{"formula": "rhombohedral In₂SrP₂", "sg": "R-3m", "xc": "HSE06", "unit cell dimension a [Å]": 4.121, "lattice constant c [Å]": 26.86, "D_calc [g cm⁻³]": 4.782, "avg. NN distance rNN [Å]": 2.722}
{"formula": "monoclinic Sr₂Sb₂O₂S₃", "sg": "C2/m", "case": "+1.2% (001) biaxial strain", "xc": "r²SCAN", "unit cell dimension a [Å]": 13.16, "b lattice parameter [Å]": 3.952, "lattice constant c [Å]": 9.488, "D_calc [g cm⁻³]": 4.507, "avg. NN distance rNN [Å]": 2.334, "minimum distance from S to its nearest neighbors [Å]": 2.718}
{"formula": "Hf2TiSe4Te2", "sg": "C2/m", "xc": "r2SCAN+D3(BJ)", "unit cell dimension a [Å]": 14.69, "b lattice parameter [Å]": 3.749, "lattice constant c [Å]": 8.993, "D_calc [g cm⁻³]": 6.862, "avg. NN distance rNN [Å]": 2.657, "lattice parameter β (conventional cell) [degrees]": 107.5}
{"formula": "orthorhombic Li₂H₄O₂BrI", "sg": "Pmm2", "case": "uniaxial strain ∥ [001]: +0.5%", "xc": "r²SCAN", "unit cell dimension a [Å]": 4.203, "b lattice parameter [Å]": 6.184, "lattice constant c [Å]": 5.488, "D_calc [g cm⁻³]": 2.989, "avg. NN distance rNN [Å]": 1.503, "minimum distance from Li to its nearest neighbors [Å]": 2.033}
{"formula": "rhombohedral LuKO₂", "sg": "R-3m", "xc": "r²SCAN", "unit cell dimension a [Å]": 3.371, "lattice constant c [Å]": 18.54, "D_calc [g cm⁻³]": 6.718, "avg. NN distance rNN [Å]": 2.380}
{"formula": "α-SnS", "sg": "Pnma", "case": "+1.5% biaxial strain in the (001) plane", "xc": "HSE06", "unit cell dimension a [Å]": 11.57, "b lattice parameter [Å]": 4.024, "lattice constant c [Å]": 4.396, "D_calc [g cm⁻³]": 4.893, "avg. NN distance rNN [Å]": 2.611, "minimum distance from Sn to its nearest neighbors [Å]": 2.611, "lab value": "SnS (Pnma): a = 11.19, b = 3.98, c = 4.33 Å (295 K, synchrotron powder XRD, on the paper's own axes); unstrained SnS (orthorhombic, Pnma): density = 5.08 g/cm³"}
{"formula": "orthorhombic Sn₂F₃I", "sg": "Cmcm", "xc": "r²SCAN", "unit cell dimension a [Å]": 4.311, "b lattice parameter [Å]": 14.18, "lattice constant c [Å]": 9.051, "D_calc [g cm⁻³]": 5.058, "avg. NN distance rNN [Å]": 2.395, "lab value": "a = 4.371, b = 13.502, c = 9.34 Å (diffraction, on the paper's own axes)"}
{"formula": "Ga6N2PAs3", "sg": "P3m1", "xc": "r²SCAN", "unit cell dimension a [Å]": 3.729, "lattice constant c [Å]": 18.28, "D_calc [g cm⁻³]": 5.295, "avg. NN distance rNN [Å]": 2.196}
{"formula": "monoclinic W₂InCuO₈", "sg": "C2/c", "xc": "HSE06", "unit cell dimension a [Å]": 9.698, "b lattice parameter [Å]": 11.80, "lattice constant c [Å]": 4.966, "D_calc [g cm⁻³]": 7.880, "avg. NN distance rNN [Å]": 1.875, "lattice parameter β (conventional cell) [degrees]": 91.12, "lab value": "a = 9.658, b = 11.65, c = 4.986 Å (X-ray diffraction, on the paper's own axes)"}
{"formula": "orthorhombic TiZrBe₄", "sg": "Immm", "case": "+1% (001) biaxial strain", "xc": "r²SCAN", "unit cell dimension a [Å]": 3.762, "b lattice parameter [Å]": 6.195, "lattice constant c [Å]": 6.538, "D_calc [g cm⁻³]": 3.818, "avg. NN distance rNN [Å]": 2.309, "minimum distance from Ti to its nearest neighbors [Å]": 2.594}
{"formula": "tetragonal Ca₂SSe", "sg": "P4/mmm", "xc": "r²SCAN", "unit cell dimension a [Å]": 4.121, "lattice constant c [Å]": 5.828, "D_calc [g cm⁻³]": 3.208, "avg. NN distance rNN [Å]": 2.914, "minimum distance from Ca to its nearest neighbors [Å]": 2.914, "maximum first-shell bond length around calcium [Å]": 2.914}
{"formula": "CsMgAgS2", "sg": "Cmme", "case": "+3% biaxial strain in the (010) plane", "xc": "HSE06", "unit cell dimension a [Å]": 6.477, "b lattice parameter [Å]": 14.13, "lattice constant c [Å]": 6.450, "D_calc [g cm⁻³]": 3.704, "avg. NN distance rNN [Å]": 2.652, "minimum distance from S to its nearest neighbors [Å]": 2.384}
{"formula": "Ba2HgO2Br2", "sg": "C2/m", "xc": "r²SCAN", "unit cell dimension a [Å]": 12.17, "b lattice parameter [Å]": 4.293, "lattice constant c [Å]": 8.391, "D_calc [g cm⁻³]": 5.947, "avg. NN distance rNN [Å]": 2.574, "lattice parameter β (conventional cell) [degrees]": 121.8}
{"formula": "orthorhombic Al₃BP₃Sb", "sg": "Amm2", "xc": "r²SCAN", "unit cell dimension a [Å]": 3.830, "b lattice parameter [Å]": 7.654, "lattice constant c [Å]": 10.96, "D_calc [g cm⁻³]": 3.169, "avg. NN distance rNN [Å]": 2.220}
{"formula": "orthorhombic hafnium digermanide", "sg": "Cmcm", "case": "uniaxial strain ∥ [001]: +1%", "xc": "r²SCAN", "unit cell dimension a [Å]": 3.774, "b lattice parameter [Å]": 14.99, "lattice constant c [Å]": 3.791, "D_calc [g cm⁻³]": 10.03, "avg. NN distance rNN [Å]": 2.679, "minimum distance from Ge to its nearest neighbors [Å]": 2.596, "lab value": "HfGe2 (Cmcm): a = 3.793 Å (polycrystal, powder X-ray diffraction, on the paper's own axes)"}
{"formula": "monoclinic silver carbonate", "xc": "r²SCAN", "unit cell dimension a [Å]": 3.180, "b lattice parameter [Å]": 9.644, "lattice constant c [Å]": 4.904, "D_calc [g cm⁻³]": 6.101, "avg. NN distance rNN [Å]": 1.597, "lattice parameter β (conventional cell) [degrees]": 93.63, "lab value": "a = 4.852, b = 9.549, c = 3.254 Å (295 K, synchrotron X-ray powder diffraction, on the paper's own axes), density = 6.077 g/cm³ (given as specific gravity)"}